Calculated properties

* Pb2HfSnO6 (No. 87), +0.8% isotropic strain within the (100) plane: GGA-PBEsol lattice constant c 8.321 Å, density 9.815 g/cm³, mean distance to the nearest neighbour 2.181 Å, shortest distance from Pb to its first shell of neighbours 2.643 Å, longest distance from Pb to its first shell of neighbours 3.192 Å, strain normal to the (100) plane -0.710 %
* TaNbRu2 (P4/mmm), +3% biaxial strain in the (100) plane: GGA-PBEsol lattice constant c 7.034 Å, density 12.23 g/cm³, mean distance to the nearest neighbour 2.732 Å, shortest distance from Nb to its first shell of neighbours 2.861 Å, longest distance from Nb to its first shell of neighbours 3.110 Å, strain normal to the (100) plane -2.229 %
* Ca3Zr3Sn2C2 (No. 115), +0.5% isotropic strain within the (100) plane: GGA-PBEsol lattice constant c 9.417 Å, density 5.253 g/cm³, mean distance to the nearest neighbour 2.506 Å, shortest distance from C to its first shell of neighbours 2.217 Å, longest distance from C to its first shell of neighbours 2.491 Å, strain normal to the (100) plane -0.202 %
* Co3Ni2Si10 (No. 166), -0.8% isotropic strain within the (11-20) plane: GGA-PBE lattice constant c 46.34 Å, density 4.956 g/cm³, mean distance to the nearest neighbour 2.288 Å, shortest distance from Co to its first shell of neighbours 2.251 Å, longest distance from Co to its first shell of neighbours 2.338 Å, strain normal to the (11-20) plane 0.625 %
* ordered Mg0.25Hg0.25Zn0.5Te (No. 115), -1.5% strain applied along the [100] axis: GGA-PBE lattice constant c 12.94 Å, density 5.573 g/cm³, mean distance to the nearest neighbour 2.723 Å, shortest distance from Zn to its first shell of neighbours 2.681 Å, longest distance from Zn to its first shell of neighbours 2.702 Å, mean transverse strain 0.439 %
* K3NbO8 (No. 121), +1.2% isotropic strain within the (100) plane: r2SCAN meta-GGA lattice constant c 7.839 Å, density 3.067 g/cm³, mean distance to the nearest neighbour 1.843 Å, shortest distance from Nb to its first shell of neighbours 2.007 Å, longest distance from Nb to its first shell of neighbours 2.060 Å, strain normal to the (100) plane -0.597 %; vs measured: unstrained K3NbO8 (I-42m): c = 7.872 Å (powder X-ray diffraction)
* GeSc4Te7 (No. 164): rev-vdW-DF2 (remark: doubtful) lattice constant c 23.71 Å
* PbZrO3 (P4mm), -0.75% biaxial strain in the (100) plane: GGA-PBE lattice constant c 4.287 Å, density 7.760 g/cm³, mean distance to the nearest neighbour 2.148 Å, shortest distance from Pb to its first shell of neighbours 2.572 Å, longest distance from Pb to its first shell of neighbours 2.582 Å, strain normal to the (100) plane 0.512 %; vs measured: unstrained PbZrO3 (Pbam): density = 8.3 g/cm³
* IrCuAl2 (P4/mmm), -2% biaxial strain in the (100) plane: GGA-PBE lattice constant c 5.911 Å, density 9.641 g/cm³, mean distance to the nearest neighbour 2.582 Å, shortest distance from Ir to its first shell of neighbours 2.603 Å, longest distance from Ir to its first shell of neighbours 2.603 Å, strain normal to the (100) plane 2.549 %
* KCa4AsO3 (No. 187), -2% isotropic strain within the (10-10) plane: GGA-PBE lattice constant c 4.530 Å, density 2.489 g/cm³, mean distance to the nearest neighbour 2.368 Å, shortest distance from As to its first shell of neighbours 3.000 Å, longest distance from As to its first shell of neighbours 3.002 Å, strain normal to the (10-10) plane 1.487 %
* Cu3NbSe3S (R3m), +1% biaxial strain in the (11-20) plane: r2SCAN meta-GGA lattice constant c 9.980 Å, density 5.106 g/cm³, mean distance to the nearest neighbour 2.367 Å, shortest distance from Cu to its first shell of neighbours 2.322 Å, longest distance from Cu to its first shell of neighbours 2.487 Å, strain normal to the (11-20) plane -0.615 %
* β-Si3N4 (P63/m), -0.5% biaxial strain in the (10-10) plane: GGA-PBEsol lattice constant c 2.904 Å, density 3.171 g/cm³, mean distance to the nearest neighbour 1.738 Å, shortest distance from Si to its first shell of neighbours 1.736 Å, longest distance from Si to its first shell of neighbours 1.746 Å, strain normal to the (10-10) plane 0.381 %; vs measured: unstrained Si3N4 (β (hP14), P63/m): a = 7.608, c = 2.911 Å; unstrained Si3N4 (β, P63/m): density = 3.1 g/cm³ (ceramic, hot-pressed)